1. Mn2SnS6 (C2/m), neutral Mn(i) defect, 27-atom cell, from the pure elements: LDA (remark: doubtful: it includes the strain energy of another functional's geometry) defect formation energy -0.79 eV
2. ordered Ca3Ga0.5Al0.5 (I4/mmm): MACE-MPA-0 (machine-learned potential) shear modulus (Hill average) 15.55 GPa, Young's modulus (Hill average) 37.62 GPa, elastic constant C11 42.16 GPa, elastic constant C12 9.82 GPa, elastic constant C13 15.88 GPa, elastic constant C33 28.19 GPa
3. Ca6YSe8 (I4/mmm), Hf substituting for Ca, 1 in 12: r²SCAN density of states within about 0.4 eV of the Fermi level 0.001 states/eV per atom
4. 2H-NbSe2 (P63/mmc): GFN1-xTB (tight binding) (remark: doubtful: it relaxed to a cell whose proportions differ from the given one's by over 8%) density of states within about 0.4 eV of the Fermi level 1.109 states/eV per atom
5. FrZnAs(11-20) surface (P-6m2), 8.5 Å film: HSE06 ionization potential 3.50 eV
6. W2Ni5Pt (Fmmm), close pair: PET-OMat-S (machine-learned potential) interaction energy of the pair (negative for attraction) 0.257 eV
7. SrAg6F8 (R-3), neutral V(Ag) defect, 30-atom cell, from the pure elements: TM (remark: doubtful: it includes the strain energy of another functional's geometry) defect formation energy 0.81 eV
8. W2Ru4IrPt (Amm2): SCAN+rVV10 energy of formation -0.31 eV per atom
9. RbC(010) surface (Pnma), 7.0 Å film: PBEsol electron affinity 0.85 eV
10. chalcopyrite silver aluminium diselenide (I-42d), Pb(Al) defect, 1 in 10: r2SCAN+rVV10 calculated widest gap near the Fermi level 1.034 eV, calculated gap between filled and empty levels 0.097 eV [measured: undoped AgAlSe2 (I-42d): band gap 2.55 eV]
11. W2TiMoTe8 (P1), Bi(Mo) defect, 1 in 4: HSE06 (remark: doubtful: it includes the strain energy of another functional's geometry) substitution energy 1.80 eV
12. Ba8Sb5Te (I-4), neutral V(Sb) defect (site 2 of 2), 28-atom cell, from the pure elements: PBEsol defect formation energy 1.42 eV
13. CsRhSe2(11-20) surface (P-3m1), 11.6 Å film: rev-vdW-DF2 ionization potential 3.15 eV
14. InCrO2(11-20) surface (R-3m), 9.0 Å film: r²SCAN mean distance to the nearest neighbour 2.010 Å, distance between the film's outermost nuclei 7.481 Å, shortest distance between two atoms 1.873 Å
15. Sr4Te3S (Pm-3m): PBEsol+D3(BJ) energy of formation -1.84 eV per atom
16. orthorhombic barium vanadium trisulfide(110) surface, 5.7 Å film: PBEsol calculated band gap 0.00 eV
17. NbW4(110) surface (C2/m), 12.7 Å film: PET-OMat-S (machine-learned potential) surface energy 3.35 J/m²
18. Hf2Nb3MoN6 (Amm2): HSE03 density of states within about 0.4 eV of the Fermi level 0.282 states/eV per atom
19. barium zirconium oxide (R-3c): PBEsol volume 14.6 Å³ per atom [measured: BaZrO3 (Pm-3m): volume 14.73 Å³/atom (diffraction)]
20. CoVS3(100) surface (P2_1/m), 5.8 Å film: r²SCAN work function 5.82 eV
21. Mg2Pt3Pd8 (P-1): HSE06 density of states within about 0.4 eV of the Fermi level 0.765 states/eV per atom
22. Sr2BiI (R-3m): PET-MAD-S 1.6 (machine-learned potential) elastic constant C44 14.95 GPa, Poisson's ratio (Hill average) 0.228, longitudinal speed of sound in a polycrystal 2.803 km/s, transverse speed of sound in a polycrystal 1.663 km/s, elastic Debye temperature 158.7 K
23. K2NaRhH6 (P-3m1), neutral V(K) defect, 30-atom cell: r²SCAN mean outward shift of the defect site's first shell of neighbours 0.159 Å, largest shift of a host atom 0.308 Å
24. SrNbNO2(100) surface (I4cm), 8.3 Å film: HSE06 calculated smallest direct gap 3.206 eV [measured: bulk SrNbNO2 (perovskite, I4/mcm): band gap 1.8 eV (powder, UV-vis diffuse reflectance spectroscopy)]